{"formula": "In3GaN4", "sg": "R3m", "xc": "HSE06", "calculated band gap [eV]": 0.82}
{"formula": "In₇NP₃As₃", "sg": "Imm2, no. 44", "xc": "PBEsol", "formation energy [eV/atom]": -0.10}
{"formula": "Ni₄Mn", "sg": "R3̄m, no. 166", "xc": "MEAM (force field)", "volume [Å³/atom]": 11.2}
{"formula": "AgNaClBr", "sg": "R3m, no. 160", "case": "+1.5% isotropic strain within the (0001) plane", "xc": "RPBE", "energy relative to the unstrained cell [meV/atom]": 1.147, "mean in-plane stress, positive in tension [GPa]": 0.442}
{"formula": "wurtzite indium mononitride", "sg": "P6₃mc, no. 186", "xc": "PBEsol", "volume [Å³/atom]": 15.4, "experimental value": "volume 15.39 Å³/atom (diffraction)"}
{"formula": "LuS", "sg": "P63mc", "xc": "PBE+D3", "density of states within about 0.2 eV of the Fermi level [states/eV per atom]": 1.505, "mean Fermi velocity [10⁵ m/s]": 1.980, "energy relative to the rocksalt structure [meV/atom]": 528.4}
{"formula": "ordered CuS₀.₅Se₀.₅", "sg": "P3m1, no. 156", "case": "-2.25% isotropic strain within the (0001) plane", "xc": "PBEsol", "density of states within about 0.4 eV of the Fermi level [states/eV per atom]": 0.326, "energy relative to the unstrained cell [meV/atom]": 9.450, "mean in-plane stress, positive in tension [GPa]": -3.682}
{"formula": "TiNbSrBaO₆", "sg": "P4mm, no. 99", "case": "+2.4% isotropic strain within the (001) plane", "xc": "PBEsol", "volume [Å³/atom]": 13.2}